When rock-salt scandium(III) nitride is calculated with DFT (r2SCAN), the lattice constant a is 4.498 Å, the density is 4.303 g/cm³, the mean distance to the nearest neighbour is 2.249 Å, the shortest distance from Sc to its first shell of neighbours is 2.249 Å and the longest distance from Sc to its first shell of neighbours is 2.249 Å. When it is measured, a = 4.505 Å (NaCl type) and the density is 4.21 g/cm³ (cubic, theoretical density). We ran DFT (PBEsol) on CsK2La3S6 (C2/m) and found that its shear modulus (Hill average) is 22.20 GPa, its Young's modulus (Hill average) is 56.27 GPa, its highest zone-centre vibration of the computed cell is 247.5 cm⁻¹, its energy of mixing from KLaS2 and CsLaS2 in the R-3m structure is 14.61 meV/atom, its Poisson's ratio (Hill average) is 0.268 and its longitudinal speed of sound in a polycrystal is 4.269 km/s. When MgGeN2 (magnesium germanium nitride) (I-42d) is calculated with DFT (PBEsol) (remark: without LO-TO splitting), the highest zone-center phonon frequency is 736 cm-1. We ran DFT (r2SCAN) on Ta3NbC2 (P3m1) and found that its volume is 14 Å³/atom. When GaIn2 (Fm-3m) (with the lattice vectors of PtIn2) is calculated with DFT (PBEsol) (remark: doubtful), the mean Fermi velocity is 12.61 10⁵ m/s. When rhombohedral Sb (R-3m) (+1% biaxial strain in the (0001) plane) is calculated with DFT (PBEsol) (remark: without LO-TO splitting), the highest zone-center phonon frequency is 135 cm-1. In experiments on unstrained Sb (R-3m), the highest zone-centre phonon is 150.8 cm⁻¹ (single crystal, 290 K, femtosecond pump-probe reflectivity). When WMoC (R3m) is calculated with DFT (r2SCAN), the density of states within about 0.2 eV of the Fermi level is 0.457 states/eV per atom, the mean Fermi velocity is 6.094 10⁵ m/s, the shear modulus (Hill average) is 137.4 GPa, the Young's modulus (Hill average) is 360.2 GPa, the elastic constant C11 is 516.9 GPa and the elastic constant C12 is 184.5 GPa. When Cu (copper) (Fm-3m) (-1.5% (001) biaxial strain) is calculated with ADP (force field), the energy relative to the unstrained cell is 2.100 meV/atom and the mean in-plane stress, positive in tension is -1.979 GPa.